Relaxed structures from a DFT study of Ge on Mo's site in MoSe2 (P63/mmc)

They can include metastable forms and reference structures, such as a clean host or a free molecule. Learned potentials proposed many of the starting structures, and made any amorphous part.

A periodic cell (GeMo37Se76, charge -2), relaxed in r2SCAN+rVV10 with forces of up to 0.11 eV/Å left:
114
Lattice="-11.5687 -8.5875 0 -13.2214 5.725 0 -6.6107 0 -13.0926" pbc="T T T"
Se -24.769 -4.782 -11.476
Se -21.473 -4.778 -11.465
Se -14.887 -4.783 -11.466
Se -26.388 -1.936 -11.502
Se -23.114 -1.909 -11.48
Se -16.526 -1.855 -11.503
Se -13.244 -1.922 -11.477
Se -9.971 -1.944 -11.499
Se -19.84 -1.843 -11.504
Se -24.807 0.932 -11.481
Se -11.619 0.928 -11.502
Se -21.5 0.978 -11.481
Se -18.183 0.977 -11.475
Se -14.874 0.951 -11.491
Se -19.834 3.832 -11.463
Se -16.478 3.783 -11.504
Se -16.456 -7.681 -11.429
Se -18.187 -4.682 -11.43
Se -8.331 0.912 -11.423
Ge -18.157 -6.655 -9.819
Mo -14.76 -6.703 -9.821
Mo -26.42 -3.832 -9.822
Mo -23.122 -3.82 -9.822
Mo -13.233 -3.831 -9.821
Mo -19.876 -3.701 -9.822
Mo -16.486 -3.708 -9.822
Mo -24.77 -0.98 -9.821
Mo -11.596 -0.968 -9.821
Mo -8.344 -1.045 -9.82
Mo -21.477 -0.918 -9.821
Mo -18.179 -0.928 -9.822
Mo -14.889 -0.934 -9.822
Mo -23.177 1.9 -9.821
Mo -19.841 1.925 -9.822
Mo -16.5 1.906 -9.822
Mo -13.236 1.885 -9.822
Mo -10.029 1.886 -9.821
Mo -18.101 4.679 -9.822
Se -16.455 -7.682 -8.213
Se -21.473 -4.777 -8.178
Se -14.886 -4.783 -8.176
Se -11.585 -4.793 -8.161
Se -18.186 -4.681 -8.212
Se -23.114 -1.909 -8.164
Se -13.244 -1.921 -8.166
Se -8.332 0.913 -8.215
Se -21.5 0.977 -8.162
Se -18.182 0.977 -8.168
Se -14.874 0.952 -8.152
Se -19.833 3.831 -8.179
Se -13.2 3.805 -8.168
Se -26.388 -1.936 -8.141
Se -16.526 -1.855 -8.14
Se -9.971 -1.944 -8.143
Se -19.84 -1.843 -8.14
Se -11.619 0.929 -8.141
Se -16.477 3.783 -8.139
Se -18.177 -6.679 -4.942
Se -14.872 -6.68 -4.937
Se -11.567 -6.678 -4.929
Se -23.137 -3.814 -4.933
Se -19.832 -3.815 -4.939
Se -16.525 -3.817 -4.939
Se -13.22 -3.818 -4.933
Se -9.916 -3.818 -4.931
Se -21.486 -0.953 -4.931
Se -18.179 -0.954 -4.935
Se -14.871 -0.954 -4.933
Se -11.569 -0.955 -4.934
Se -8.264 -0.953 -4.942
Se -4.956 -0.953 -4.94
Se -19.833 1.908 -4.935
Se -16.526 1.909 -4.934
Se -13.221 1.911 -4.932
Se -9.915 1.909 -4.941
Se -14.872 4.772 -4.932
Mo -13.221 -7.632 -3.27
Mo -21.484 -4.77 -3.276
Mo -18.178 -4.769 -3.279
Mo -14.873 -4.771 -3.274
Mo -11.568 -4.77 -3.269
Mo -8.263 -4.771 -3.271
Mo -23.136 -1.907 -3.269
Mo -19.832 -1.908 -3.274
Mo -16.525 -1.909 -3.275
Mo -13.22 -1.909 -3.271
Mo -9.914 -1.907 -3.275
Mo -6.61 -1.907 -3.278
Mo -18.179 0.955 -3.275
Mo -14.873 0.955 -3.273
Mo -11.567 0.956 -3.275
Mo -8.262 0.955 -3.281
Mo -4.956 0.955 -3.277
Mo -16.526 3.818 -3.274
Mo -13.22 3.819 -3.271
Se -14.874 -6.68 -1.61
Se -11.568 -6.679 -1.606
Se -23.135 -3.815 -1.608
Se -19.83 -3.817 -1.616
Se -16.527 -3.817 -1.614
Se -13.221 -3.817 -1.608
Se -9.916 -3.815 -1.609
Se -6.61 -3.814 -1.613
Se -21.483 -0.954 -1.607
Se -18.178 -0.954 -1.614
Se -14.874 -0.954 -1.613
Se -11.567 -0.953 -1.613
Se -8.261 -0.952 -1.618
Se -4.959 -0.953 -1.616
Se -16.526 1.909 -1.614
Se -13.22 1.91 -1.612
Se -9.913 1.909 -1.618
Se -6.61 1.909 -1.619
Se -14.874 4.773 -1.608

A periodic cell (GeMo37Se76, charge -1, atomic moments summing to 0.9 μB), relaxed in r2SCAN+rVV10 with forces of up to 0.16 eV/Å left:
114
Lattice="-11.5687 -8.5875 0 -13.2214 5.725 0 -6.6107 0 -13.0926" pbc="T T T"
Se -24.771 -4.761 -11.47
Se -21.484 -4.753 -11.464
Se -14.88 -4.756 -11.466
Se -26.385 -1.913 -11.497
Se -23.115 -1.884 -11.477
Se -13.248 -1.897 -11.473
Se -9.985 -1.926 -11.501
Se -19.84 -1.834 -11.495
Se -16.53 -1.847 -11.497
Se -24.804 0.955 -11.474
Se -21.494 0.998 -11.479
Se -18.19 0.993 -11.473
Se -14.882 0.969 -11.483
Se -11.624 0.953 -11.497
Se -16.467 3.797 -11.511
Se -16.432 -7.666 -11.439
Se -18.19 -4.692 -11.428
Se -8.351 0.932 -11.428
Se -19.839 3.877 -11.443
Ge -18.137 -6.656 -9.823
Mo -14.751 -6.668 -9.817
Mo -26.425 -3.814 -9.816
Mo -23.124 -3.792 -9.816
Mo -13.232 -3.805 -9.816
Mo -19.874 -3.702 -9.817
Mo -16.494 -3.707 -9.817
Mo -24.768 -0.958 -9.816
Mo -8.393 -1.007 -9.814
Mo -21.479 -0.898 -9.816
Mo -18.182 -0.915 -9.817
Mo -14.896 -0.921 -9.816
Mo -11.599 -0.947 -9.815
Mo -23.167 1.92 -9.816
Mo -19.843 1.943 -9.816
Mo -16.516 1.926 -9.816
Mo -13.241 1.906 -9.816
Mo -10.036 1.922 -9.815
Mo -18.055 4.705 -9.816
Se -16.435 -7.665 -8.198
Se -21.484 -4.751 -8.167
Se -14.88 -4.756 -8.167
Se -11.583 -4.77 -8.158
Se -18.19 -4.697 -8.211
Se -23.115 -1.884 -8.155
Se -13.249 -1.897 -8.159
Se -8.351 0.931 -8.199
Se -21.494 0.998 -8.153
Se -18.189 0.993 -8.159
Se -13.202 3.827 -8.162
Se -19.837 3.877 -8.188
Se -26.386 -1.913 -8.136
Se -9.986 -1.928 -8.129
Se -19.84 -1.834 -8.139
Se -16.531 -1.847 -8.136
Se -14.882 0.969 -8.149
Se -11.624 0.953 -8.134
Se -16.467 3.797 -8.121
Se -18.177 -6.68 -4.938
Se -14.872 -6.679 -4.933
Se -11.568 -6.678 -4.927
Se -23.137 -3.815 -4.931
Se -19.831 -3.816 -4.937
Se -16.525 -3.817 -4.935
Se -13.22 -3.817 -4.929
Se -9.916 -3.818 -4.927
Se -21.485 -0.953 -4.929
Se -18.179 -0.953 -4.932
Se -14.871 -0.954 -4.93
Se -11.569 -0.955 -4.93
Se -8.264 -0.954 -4.937
Se -4.957 -0.954 -4.935
Se -19.833 1.909 -4.932
Se -16.526 1.908 -4.93
Se -13.222 1.911 -4.93
Se -9.915 1.909 -4.937
Se -14.872 4.772 -4.928
Mo -13.221 -7.632 -3.268
Mo -21.484 -4.769 -3.274
Mo -18.178 -4.771 -3.277
Mo -14.873 -4.771 -3.271
Mo -11.568 -4.77 -3.266
Mo -8.262 -4.77 -3.269
Mo -23.136 -1.908 -3.268
Mo -19.831 -1.908 -3.272
Mo -16.526 -1.908 -3.273
Mo -13.22 -1.909 -3.269
Mo -9.915 -1.907 -3.271
Mo -6.61 -1.907 -3.274
Mo -18.179 0.955 -3.272
Mo -14.873 0.955 -3.27
Mo -11.568 0.956 -3.272
Mo -8.262 0.954 -3.277
Mo -4.956 0.955 -3.275
Mo -16.525 3.818 -3.271
Mo -13.22 3.819 -3.269
Se -14.874 -6.679 -1.609
Se -11.568 -6.68 -1.606
Se -23.135 -3.816 -1.608
Se -19.83 -3.817 -1.616
Se -16.527 -3.817 -1.613
Se -13.221 -3.817 -1.606
Se -9.916 -3.816 -1.607
Se -6.61 -3.815 -1.611
Se -21.483 -0.955 -1.608
Se -18.178 -0.954 -1.613
Se -14.875 -0.954 -1.611
Se -11.567 -0.952 -1.611
Se -8.261 -0.952 -1.615
Se -4.959 -0.953 -1.614
Se -16.526 1.909 -1.612
Se -13.22 1.91 -1.61
Se -9.914 1.909 -1.616
Se -6.61 1.909 -1.617
Se -14.874 4.772 -1.607

A periodic cell (GeMo37Se76, charge +1, atomic moments summing to 0.9 μB), relaxed in r2SCAN+rVV10:
114
Lattice="-11.5687 -8.5875 0 -13.2214 5.725 0 -6.6107 0 -13.0926" pbc="T T T"
Se -24.775 -4.771 -11.48
Se -21.47 -4.77 -11.467
Se -14.879 -4.774 -11.464
Se -26.381 -1.928 -11.51
Se -23.116 -1.905 -11.484
Se -13.23 -1.914 -11.48
Se -9.96 -1.941 -11.504
Se -19.829 -1.85 -11.51
Se -16.515 -1.848 -11.513
Se -24.792 0.945 -11.484
Se -11.614 0.936 -11.508
Se -21.488 0.965 -11.485
Se -18.178 0.972 -11.478
Se -14.872 0.962 -11.485
Se -19.829 3.83 -11.466
Se -16.481 3.794 -11.512
Se -16.445 -7.67 -11.446
Se -18.171 -4.678 -11.446
Se -8.333 0.914 -11.445
Ge -18.165 -6.666 -9.816
Mo -14.741 -6.709 -9.819
Mo -26.429 -3.818 -9.82
Mo -23.13 -3.811 -9.82
Mo -13.214 -3.821 -9.82
Mo -19.868 -3.692 -9.819
Mo -16.485 -3.686 -9.819
Mo -24.767 -0.964 -9.82
Mo -11.581 -0.957 -9.82
Mo -8.345 -1.039 -9.82
Mo -21.472 -0.935 -9.82
Mo -18.169 -0.938 -9.819
Mo -14.877 -0.939 -9.82
Mo -23.15 1.899 -9.82
Mo -19.839 1.912 -9.82
Mo -16.513 1.921 -9.82
Mo -13.224 1.903 -9.82
Mo -10.029 1.884 -9.82
Mo -18.094 4.681 -9.819
Se -16.444 -7.671 -8.191
Se -21.47 -4.771 -8.172
Se -14.879 -4.774 -8.175
Se -11.571 -4.781 -8.155
Se -18.171 -4.678 -8.192
Se -23.116 -1.905 -8.155
Se -13.23 -1.914 -8.16
Se -8.334 0.914 -8.193
Se -21.488 0.965 -8.154
Se -18.178 0.972 -8.161
Se -14.872 0.961 -8.155
Se -19.829 3.83 -8.173
Se -13.206 3.816 -8.16
Se -26.381 -1.928 -8.13
Se -9.96 -1.941 -8.135
Se -19.829 -1.85 -8.129
Se -16.515 -1.848 -8.126
Se -11.614 0.936 -8.131
Se -16.481 3.793 -8.127
Se -18.178 -6.679 -4.937
Se -14.872 -6.679 -4.933
Se -11.567 -6.678 -4.928
Se -23.137 -3.815 -4.931
Se -19.831 -3.816 -4.935
Se -16.525 -3.816 -4.935
Se -13.221 -3.818 -4.931
Se -9.916 -3.817 -4.93
Se -21.485 -0.954 -4.93
Se -18.179 -0.953 -4.931
Se -14.872 -0.953 -4.931
Se -11.568 -0.954 -4.931
Se -8.263 -0.954 -4.935
Se -4.957 -0.954 -4.934
Se -19.832 1.909 -4.932
Se -16.526 1.909 -4.931
Se -13.221 1.911 -4.931
Se -9.916 1.909 -4.935
Se -14.872 4.772 -4.929
Mo -13.221 -7.632 -3.271
Mo -21.484 -4.77 -3.274
Mo -18.178 -4.77 -3.277
Mo -14.873 -4.771 -3.274
Mo -11.568 -4.77 -3.27
Mo -8.263 -4.77 -3.271
Mo -23.136 -1.908 -3.27
Mo -19.832 -1.908 -3.273
Mo -16.525 -1.908 -3.274
Mo -13.221 -1.909 -3.273
Mo -9.914 -1.908 -3.273
Mo -6.61 -1.908 -3.275
Mo -18.179 0.955 -3.273
Mo -14.873 0.955 -3.273
Mo -11.568 0.956 -3.274
Mo -8.262 0.955 -3.277
Mo -4.957 0.955 -3.276
Mo -16.526 3.818 -3.273
Mo -13.22 3.818 -3.271
Se -14.874 -6.679 -1.614
Se -11.568 -6.679 -1.61
Se -23.135 -3.816 -1.612
Se -19.83 -3.817 -1.617
Se -16.526 -3.817 -1.616
Se -13.221 -3.817 -1.612
Se -9.915 -3.815 -1.612
Se -6.611 -3.816 -1.614
Se -21.483 -0.954 -1.611
Se -18.178 -0.954 -1.615
Se -14.874 -0.954 -1.615
Se -11.567 -0.953 -1.616
Se -8.262 -0.952 -1.617
Se -4.958 -0.953 -1.617
Se -16.526 1.909 -1.614
Se -13.22 1.909 -1.613
Se -9.914 1.909 -1.617
Se -6.61 1.91 -1.618
Se -14.874 4.772 -1.611

A periodic cell (GeMo17Se36, atomic moments summing to 1.7 μB), relaxed in r2SCAN+rVV10 with forces of up to 0.18 eV/Å left:
54
Lattice="9.916 0 0 4.958 8.5875 0 0 0 13.0926" pbc="T T T"
Se 8.125 0.807 1.446
Se 4.882 0.878 1.53
Se 11.517 6.563 1.536
Se 3.286 3.745 1.611
Se 6.627 3.778 1.579
Se 4.988 6.61 1.581
Se 8.28 6.635 1.565
Se 1.597 0.83 1.695
Se 9.844 3.757 1.682
Mo 6.535 1.816 3.144
Mo 13.164 7.514 3.144
Mo 4.96 4.703 3.243
Mo 9.925 7.581 3.243
Mo 3.367 1.844 3.287
Mo 8.24 4.808 3.277
Mo 11.598 4.762 3.287
Mo 6.679 7.495 3.284
Ge 10.454 2.16 3.526
Se 8.407 0.969 4.588
Se 5.029 0.894 4.922
Se 6.622 3.723 4.865
Se 3.332 3.77 4.934
Se 4.934 6.629 4.87
Se 11.606 6.683 4.92
Se 8.318 6.648 4.966
Se 1.814 0.748 5.061
Se 9.871 3.968 5.058
Se 3.301 1.907 8.162
Se 6.606 1.902 8.159
Se 9.905 1.903 8.155
Se 4.951 4.768 8.159
Se 8.251 4.766 8.162
Se 11.564 4.768 8.16
Se 6.599 7.625 8.164
Se 9.91 7.632 8.163
Se 13.214 7.634 8.157
Mo 1.647 0.955 9.813
Mo 4.955 0.956 9.82
Mo 8.26 0.954 9.82
Mo 3.301 3.817 9.818
Mo 6.605 3.815 9.817
Mo 9.912 3.815 9.813
Mo 4.951 6.678 9.818
Mo 8.258 6.678 9.818
Mo 11.567 6.678 9.817
Se 3.292 1.904 11.474
Se 6.604 1.903 11.477
Se 9.91 1.905 11.474
Se 4.95 4.766 11.475
Se 8.256 4.765 11.473
Se 11.559 4.763 11.473
Se 6.602 7.632 11.473
Se 9.909 7.627 11.471
Se 13.213 7.628 11.475

A periodic cell (GeMo37Se76, charge -1, atomic moments summing to 0.9 μB), relaxed in r2SCAN+rVV10:
114
Lattice="-11.5687 -8.5875 0 -13.2214 5.725 0 -6.6107 0 -13.0926" pbc="T T T"
Se -16.386 -7.772 -11.591
Se -18.2 -4.544 -11.597
Se -24.75 -4.791 -11.464
Se -14.844 -4.772 -11.514
Se -26.387 -1.936 -11.503
Se -23.116 -1.929 -11.464
Se -16.496 -1.855 -11.506
Se -13.206 -1.916 -11.467
Se -19.845 -1.817 -11.51
Se -24.782 0.934 -11.476
Se -14.839 0.941 -11.48
Se -21.497 0.964 -11.461
Se -18.166 0.969 -11.472
Se -19.861 3.804 -11.451
Se -16.458 3.754 -11.508
Se -21.453 -4.835 -11.404
Se -9.926 -1.92 -11.443
Se -11.542 0.924 -11.445
Se -8.15 0.974 -11.187
Ge -17.749 -6.406 -10.065
Mo -14.803 -6.69 -9.868
Mo -16.466 -3.745 -9.866
Mo -18.111 4.656 -9.85
Mo -26.421 -3.837 -9.824
Mo -23.118 -3.828 -9.793
Mo -13.217 -3.837 -9.826
Mo -19.852 -3.671 -9.834
Mo -24.778 -0.979 -9.815
Mo -14.865 -0.952 -9.814
Mo -11.581 -0.976 -9.78
Mo -21.479 -0.939 -9.804
Mo -18.166 -0.941 -9.824
Mo -23.163 1.889 -9.798
Mo -19.827 1.9 -9.807
Mo -16.483 1.89 -9.818
Mo -13.215 1.886 -9.801
Mo -8.299 -1.045 -9.735
Mo -9.989 1.833 -9.69
Se -16.591 -7.698 -8.294
Se -18.214 -4.734 -8.267
Se -14.882 -4.796 -8.191
Se -11.586 -4.8 -8.151
Se -26.446 -1.924 -8.163
Se -16.515 -1.908 -8.159
Se -18.156 0.956 -8.161
Se -16.482 3.784 -8.151
Se -13.206 3.808 -8.15
Se -21.444 -4.765 -8.14
Se -9.96 -1.966 -8.101
Se -23.127 -1.913 -8.144
Se -13.239 -1.945 -8.148
Se -19.82 -1.846 -8.13
Se -14.864 0.937 -8.143
Se -11.649 0.907 -8.085
Se -21.489 0.957 -8.144
Se -19.797 3.792 -8.148
Se -8.408 0.856 -8.016
Se -18.18 -6.68 -4.933
Se -14.879 -6.682 -4.933
Se -11.57 -6.679 -4.928
Se -23.141 -3.817 -4.928
Se -19.832 -3.818 -4.933
Se -16.53 -3.82 -4.934
Se -13.224 -3.817 -4.93
Se -9.918 -3.818 -4.93
Se -21.487 -0.955 -4.93
Se -18.18 -0.954 -4.931
Se -14.875 -0.954 -4.929
Se -11.571 -0.954 -4.929
Se -8.263 -0.957 -4.934
Se -4.958 -0.952 -4.931
Se -19.832 1.909 -4.932
Se -16.528 1.911 -4.928
Se -13.226 1.911 -4.926
Se -9.92 1.909 -4.934
Se -14.876 4.772 -4.928
Mo -13.223 -7.632 -3.27
Mo -21.486 -4.771 -3.27
Mo -18.18 -4.772 -3.271
Mo -14.877 -4.774 -3.273
Mo -11.57 -4.77 -3.268
Mo -8.262 -4.771 -3.273
Mo -23.138 -1.908 -3.268
Mo -19.832 -1.909 -3.272
Mo -16.528 -1.911 -3.272
Mo -13.224 -1.908 -3.269
Mo -9.915 -1.907 -3.272
Mo -6.61 -1.908 -3.271
Mo -18.179 0.955 -3.271
Mo -14.876 0.955 -3.268
Mo -11.571 0.956 -3.27
Mo -8.265 0.953 -3.276
Mo -4.959 0.955 -3.269
Mo -16.527 3.819 -3.267
Mo -13.225 3.818 -3.266
Se -14.873 -6.68 -1.607
Se -11.571 -6.678 -1.607
Se -23.139 -3.819 -1.61
Se -19.832 -3.817 -1.612
Se -16.528 -3.819 -1.611
Se -13.228 -3.817 -1.612
Se -9.913 -3.815 -1.614
Se -6.611 -3.816 -1.612
Se -21.483 -0.953 -1.613
Se -18.179 -0.955 -1.613
Se -14.878 -0.955 -1.611
Se -11.569 -0.953 -1.612
Se -8.263 -0.953 -1.613
Se -4.96 -0.953 -1.608
Se -16.528 1.91 -1.608
Se -13.223 1.909 -1.607
Se -9.916 1.907 -1.614
Se -6.614 1.907 -1.612
Se -14.877 4.777 -1.603

A periodic cell (GeMo17Se36, charge +2), relaxed in HSE06:
54
Lattice="9.916 0 0 4.958 8.5875 0 0 0 13.0926" pbc="T T T"
Se 8.3 6.702 1.526
Se 11.543 6.708 1.546
Se 1.736 0.88 1.65
Se 4.973 0.927 1.553
Se 6.622 3.805 1.645
Se 4.957 6.683 1.635
Se 8.205 0.913 1.654
Se 3.268 3.794 1.653
Se 9.896 3.939 1.651
Ge 9.943 1.932 3.235
Mo 3.442 1.847 3.265
Mo 6.489 1.864 3.282
Mo 4.953 4.763 3.267
Mo 8.193 4.927 3.265
Mo 11.591 4.924 3.265
Mo 6.705 7.493 3.26
Mo 13.129 7.54 3.256
Mo 9.919 7.637 3.265
Se 1.727 0.882 4.862
Se 8.209 0.917 4.874
Se 3.266 3.795 4.879
Se 6.624 3.81 4.894
Se 9.898 3.92 4.862
Se 4.956 6.685 4.891
Se 4.963 0.918 4.985
Se 8.296 6.703 5.001
Se 11.549 6.707 4.982
Se 3.305 1.908 8.167
Se 6.612 1.906 8.165
Se 9.915 1.907 8.167
Se 4.958 4.769 8.167
Se 8.263 4.769 8.166
Se 11.567 4.769 8.167
Se 6.607 7.632 8.167
Se 9.915 7.632 8.174
Se 13.224 7.635 8.166
Mo 1.656 0.958 9.801
Mo 4.965 0.962 9.8
Mo 8.268 0.957 9.801
Mo 3.309 3.819 9.8
Mo 6.615 3.82 9.798
Mo 9.92 3.82 9.801
Mo 4.963 6.682 9.802
Mo 8.263 6.68 9.801
Mo 11.578 6.683 9.801
Se 3.304 1.907 11.434
Se 6.614 1.909 11.435
Se 9.915 1.907 11.435
Se 4.957 4.769 11.434
Se 8.26 4.767 11.434
Se 11.57 4.77 11.434
Se 6.61 7.632 11.435
Se 9.916 7.632 11.428
Se 13.221 7.633 11.435

A periodic cell (GeMo17Se36, charge +2, net moment 2 μB), relaxed in HSE06 with forces of up to 0.25 eV/Å left:
54
Lattice="9.916 0 0 4.958 8.5875 0 0 0 13.0926" pbc="T T T"
Se 11.553 6.71 1.549
Se 1.731 0.893 1.645
Se 4.976 0.926 1.553
Se 9.908 3.923 1.644
Se 4.957 6.667 1.646
Se 8.289 6.696 1.571
Se 8.218 0.92 1.663
Se 3.256 3.786 1.652
Se 6.611 3.814 1.652
Ge 9.954 1.938 3.238
Mo 3.442 1.84 3.264
Mo 6.497 1.868 3.267
Mo 4.924 4.746 3.265
Mo 8.231 4.876 3.263
Mo 11.584 4.928 3.264
Mo 6.678 7.55 3.261
Mo 13.137 7.545 3.266
Mo 9.929 7.641 3.264
Se 1.723 0.898 4.869
Se 8.221 0.926 4.862
Se 3.253 3.79 4.877
Se 6.61 3.818 4.879
Se 9.907 3.91 4.868
Se 4.958 6.671 4.881
Se 4.972 0.926 4.977
Se 8.287 6.697 4.955
Se 11.552 6.711 4.979
Se 3.303 1.909 8.172
Se 6.611 1.908 8.172
Se 9.915 1.909 8.172
Se 4.956 4.77 8.173
Se 8.262 4.77 8.173
Se 11.568 4.769 8.172
Se 6.607 7.633 8.174
Se 9.916 7.635 8.178
Se 13.222 7.635 8.173
Mo 1.657 0.958 9.802
Mo 4.962 0.961 9.802
Mo 8.27 0.959 9.802
Mo 3.309 3.819 9.801
Mo 6.614 3.819 9.8
Mo 9.921 3.821 9.802
Mo 4.962 6.682 9.802
Mo 8.266 6.682 9.801
Mo 11.576 6.681 9.801
Se 3.305 1.906 11.432
Se 6.612 1.906 11.43
Se 9.916 1.906 11.432
Se 4.957 4.767 11.431
Se 8.261 4.766 11.429
Se 11.57 4.767 11.431
Se 6.609 7.631 11.431
Se 9.918 7.631 11.425
Se 13.222 7.632 11.431

A periodic cell (GeMo17Se36, charge +1, net moment 1 μB), relaxed in HSE06 with forces of up to 0.11 eV/Å left:
54
Lattice="9.916 0 0 4.958 8.5875 0 0 0 13.0926" pbc="T T T"
Se 4.975 0.933 1.558
Se 4.959 6.682 1.645
Se 8.295 6.701 1.579
Se 11.554 6.711 1.552
Se 1.719 0.9 1.661
Se 8.218 0.923 1.664
Se 3.263 3.794 1.656
Se 6.616 3.816 1.65
Se 9.907 3.913 1.66
Mo 3.438 1.854 3.27
Mo 6.497 1.875 3.272
Ge 9.947 1.937 3.273
Mo 4.936 4.76 3.269
Mo 8.227 4.88 3.269
Mo 11.592 4.924 3.27
Mo 6.679 7.547 3.269
Mo 13.136 7.544 3.267
Mo 9.943 7.651 3.27
Se 1.722 0.897 4.881
Se 8.216 0.924 4.877
Se 3.263 3.795 4.884
Se 6.616 3.816 4.89
Se 9.908 3.912 4.88
Se 4.958 6.682 4.892
Se 4.974 0.931 4.982
Se 8.295 6.7 4.96
Se 11.556 6.711 4.986
Se 3.305 1.908 8.181
Se 6.612 1.907 8.179
Se 9.916 1.908 8.179
Se 4.958 4.77 8.181
Se 8.263 4.77 8.18
Se 11.569 4.769 8.18
Se 6.609 7.633 8.182
Se 9.917 7.635 8.187
Se 13.224 7.635 8.181
Mo 1.654 0.957 9.816
Mo 4.962 0.961 9.816
Mo 8.267 0.958 9.816
Mo 3.307 3.819 9.816
Mo 6.613 3.819 9.815
Mo 9.918 3.819 9.816
Mo 4.96 6.681 9.817
Mo 8.264 6.681 9.816
Mo 11.575 6.681 9.816
Se 8.262 4.769 11.45
Se 9.918 7.634 11.445
Se 3.304 1.909 11.452
Se 6.613 1.909 11.452
Se 9.916 1.909 11.453
Se 4.958 4.77 11.451
Se 11.569 4.77 11.451
Se 6.61 7.634 11.451
Se 13.222 7.635 11.452

A periodic cell (GeMo17Se36, net moment 2 μB), relaxed in HSE06:
54
Lattice="9.916 0 0 4.958 8.5875 0 0 0 13.0926" pbc="T T T"
Se 4.967 0.934 1.572
Se 6.619 3.816 1.65
Se 4.96 6.682 1.648
Se 8.291 6.701 1.576
Se 11.554 6.704 1.574
Se 1.71 0.905 1.666
Se 8.219 0.927 1.67
Se 3.279 3.803 1.658
Se 9.903 3.901 1.663
Mo 3.417 1.862 3.27
Mo 6.507 1.881 3.269
Ge 9.95 1.94 3.273
Mo 4.952 4.765 3.269
Mo 8.231 4.886 3.269
Mo 11.584 4.894 3.269
Mo 6.686 7.549 3.27
Mo 9.926 7.644 3.269
Mo 13.151 7.557 3.269
Se 1.713 0.902 4.877
Se 8.218 0.925 4.87
Se 3.279 3.804 4.881
Se 6.62 3.815 4.888
Se 9.903 3.899 4.876
Se 4.96 6.682 4.891
Se 4.968 0.933 4.967
Se 8.292 6.7 4.963
Se 11.554 6.703 4.964
Se 3.305 1.908 8.179
Se 6.613 1.908 8.179
Se 9.917 1.909 8.178
Se 4.957 4.77 8.18
Se 8.264 4.77 8.18
Se 11.568 4.77 8.179
Se 6.609 7.634 8.181
Se 9.917 7.636 8.185
Se 13.223 7.636 8.179
Mo 1.655 0.957 9.816
Mo 4.961 0.96 9.816
Mo 8.267 0.958 9.816
Mo 3.306 3.818 9.816
Mo 6.613 3.818 9.816
Mo 9.918 3.819 9.816
Mo 4.96 6.681 9.816
Mo 8.264 6.681 9.816
Mo 11.574 6.681 9.816
Se 9.918 7.634 11.447
Se 3.304 1.908 11.453
Se 6.614 1.908 11.453
Se 9.917 1.909 11.454
Se 4.957 4.77 11.452
Se 8.263 4.769 11.451
Se 11.568 4.771 11.452
Se 6.609 7.635 11.452
Se 13.222 7.636 11.453

A periodic cell (GeMo17Se36, charge -1, net moment 1 μB), relaxed in HSE06:
54
Lattice="9.916 0 0 4.958 8.5875 0 0 0 13.0926" pbc="T T T"
Se 4.958 0.942 1.602
Se 3.291 3.822 1.65
Se 6.595 3.827 1.643
Se 8.3 6.681 1.583
Se 11.541 6.685 1.583
Se 1.715 0.896 1.662
Se 8.209 0.926 1.686
Se 9.887 3.869 1.674
Se 4.956 6.709 1.668
Mo 3.384 1.901 3.272
Mo 6.514 1.912 3.275
Ge 9.979 1.934 3.265
Mo 4.944 4.776 3.273
Mo 8.211 4.85 3.271
Mo 11.58 4.861 3.272
Mo 6.723 7.558 3.272
Mo 9.913 7.62 3.273
Mo 13.117 7.561 3.276
Se 1.713 0.895 4.878
Se 4.955 0.941 4.945
Se 8.207 0.923 4.868
Se 3.29 3.821 4.895
Se 6.597 3.829 4.902
Se 9.887 3.861 4.862
Se 4.958 6.707 4.881
Se 8.3 6.679 4.96
Se 11.538 6.681 4.964
Se 3.304 1.909 8.176
Se 6.612 1.908 8.175
Se 9.915 1.909 8.177
Se 4.956 4.771 8.177
Se 8.264 4.769 8.177
Se 11.567 4.769 8.176
Se 6.609 7.634 8.178
Se 9.916 7.636 8.18
Se 13.221 7.636 8.175
Mo 1.657 0.958 9.814
Mo 4.962 0.961 9.815
Mo 8.267 0.958 9.814
Mo 3.307 3.82 9.815
Mo 6.614 3.82 9.814
Mo 9.919 3.821 9.815
Mo 4.96 6.684 9.815
Mo 8.266 6.683 9.815
Mo 11.574 6.683 9.814
Se 9.917 7.634 11.449
Se 3.303 1.908 11.453
Se 6.612 1.908 11.454
Se 9.915 1.908 11.453
Se 4.957 4.771 11.452
Se 8.262 4.769 11.452
Se 11.567 4.77 11.453
Se 6.609 7.635 11.452
Se 13.221 7.636 11.453

A periodic cell (GeMo17Se36, charge -2), relaxed in HSE06:
54
Lattice="9.916 0 0 4.958 8.5875 0 0 0 13.0926" pbc="T T T"
Se 4.962 0.927 1.585
Se 8.286 6.681 1.613
Se 11.556 6.68 1.591
Se 1.694 0.888 1.674
Se 8.227 0.915 1.694
Se 3.283 3.791 1.655
Se 6.609 3.808 1.651
Se 9.896 3.873 1.669
Se 4.961 6.656 1.653
Mo 3.39 1.857 3.271
Mo 6.511 1.881 3.271
Ge 9.959 1.935 3.274
Mo 4.945 4.746 3.271
Mo 8.239 4.836 3.271
Mo 11.574 4.846 3.271
Mo 13.163 7.538 3.273
Mo 6.663 7.553 3.272
Mo 9.922 7.626 3.271
Se 1.698 0.885 4.871
Se 8.225 0.911 4.854
Se 3.283 3.792 4.887
Se 6.61 3.808 4.889
Se 9.896 3.871 4.874
Se 4.961 6.655 4.892
Se 8.287 6.68 4.929
Se 4.962 0.926 4.958
Se 11.555 6.679 4.952
Se 3.303 1.893 8.18
Se 6.612 1.892 8.18
Se 9.914 1.894 8.181
Se 4.955 4.755 8.182
Se 8.262 4.755 8.181
Se 11.566 4.755 8.181
Se 6.608 7.618 8.181
Se 9.915 7.62 8.185
Se 13.22 7.621 8.179
Mo 1.655 0.941 9.82
Mo 4.96 0.945 9.821
Mo 8.265 0.942 9.82
Mo 3.305 3.803 9.821
Mo 6.613 3.803 9.821
Mo 9.917 3.807 9.822
Mo 4.959 6.668 9.821
Mo 8.263 6.667 9.821
Mo 11.573 6.667 9.821
Se 3.301 1.892 11.461
Se 6.612 1.892 11.462
Se 9.915 1.893 11.46
Se 4.956 4.755 11.46
Se 8.261 4.755 11.46
Se 11.567 4.755 11.461
Se 6.608 7.62 11.461
Se 9.916 7.619 11.457
Se 13.22 7.622 11.462
